First-principles data

[N12] Lu3AuO6 (No. 2) (remark: without LO-TO splitting): ω_max(Γ) = 641 cm^-1
[r2SCAN meta-GGA] HfZrCrMo3 (No. 160) (remark: without LO-TO splitting): ω_max(Γ) = 332 cm^-1
[r2SCAN meta-GGA] K2RbPS4 (No. 121) (remark: without LO-TO splitting): ω_max(Γ) = 531 cm^-1
[r2SCAN meta-GGA] MgV2O6 (No. 12), uniaxial strain ∥ [100]: -2.4% (remark: doubtful: a label or description may not fit the structure that was computed; without LO-TO splitting): ω_max(Γ) = 1011 cm^-1 [measured: unstrained MgV2O6 (monoclinic brannerite-type, C2/m): highest zone-centre phonon 922 cm⁻¹ (powder, 300 K, Raman)]
[HISS] YNbO4 (No. 13) (remark: without LO-TO splitting): ω_max(Γ) = 849 cm^-1 [measured: YNbO4 (M fergusonite (monoclinic), C2/c): highest zone-centre phonon 815 cm⁻¹ (powder, Raman-active modes only, Raman spectroscopy)]
[LC-ωPBE] Li2SiSSe2 (No. 44), cell parameters taken from Li2GeSSe2 (remark: without LO-TO splitting): ω_max(Γ) = 519 cm^-1
[MACE-MPA-0 (machine-learned potential)] La3SnN (No. 44) (remark: without LO-TO splitting): ω_max(Γ) = 363 cm^-1
[HSE06+D3] Li2TeI6 (No. 148) (remark: without LO-TO splitting): ω_max(Γ) = 235 cm^-1
[DFT (PBEsol)] B1 MgSe, applied [110]–[001] shear of +3.6% (remark: without LO-TO splitting): ω_max(Γ) = 191 cm^-1
[HSE06 hybrid DFT] NiAuAgIn2 (No. 156) (remark: without LO-TO splitting): ω_max(Γ) = 204 cm^-1
[rVV10+SOC] Zr3S2Se4 (P-3m1) (remark: without LO-TO splitting): ω_max(Γ) = 306 cm^-1
[HSE12] NiAs-type AuSn, uniaxial strain ∥ [0001]: +0.5% (remark: without LO-TO splitting): ω_max(Γ) = 152 cm^-1
[HSE06 hybrid DFT] Hf2ZnN (No. 194), at 6 GPa (remark: without LO-TO splitting): ω_max(Γ) = 582 cm^-1
[rVV10] Sr2SCl2 (No. 166), cell parameters taken from Sr2SBr2 (remark: without LO-TO splitting): ω_max(Γ) = 229 cm^-1
[MEAM (force field)] L12 TiCo3 (Pm-3m), -2.4% biaxial strain in the (110) plane (remark: without LO-TO splitting): ω_max(Γ) = 310 cm^-1
[r2SCAN meta-GGA] Mg2Zn2Se3Te (No. 6) (remark: without LO-TO splitting): ω_max(Γ) = 305 cm^-1
[PET-OMat-S (machine-learned potential)] Mo2NiAl3 (No. 166) (remark: without LO-TO splitting): ω_max(Γ) = 567 cm^-1
[AM05] α-Ti, uniaxially strained by +1% along [11-20], zero transverse strain (remark: without LO-TO splitting): ω_max(Γ) = 191 cm^-1
[DFT-LDA] NiLi (No. 221) (remark: without LO-TO splitting): ω_max(Γ) = 467 cm^-1
[DFT (PBEsol)] Hf2TiN2 (No. 166), applied [0001]–[1-100] shear of +2.25% (remark: without LO-TO splitting): ω_max(Γ) = 518 cm^-1
[DFT (PBEsol)] In4NAs3 (No. 25) (remark: without LO-TO splitting): ω_max(Γ) = 471 cm^-1
[r2SCAN meta-GGA] LuBiO3 (No. 148), at 4 GPa (remark: without LO-TO splitting): ω_max(Γ) = 585 cm^-1
[PET-OMat-S (machine-learned potential)] Cd3ZnSe4 (No. 38), applied [010]–[100] shear of +3.6% (remark: without LO-TO splitting): ω_max(Γ) = 183 cm^-1
[r2SCAN meta-GGA] Au2Al2SSe3 (No. 5) (remark: without LO-TO splitting): ω_max(Γ) = 392 cm^-1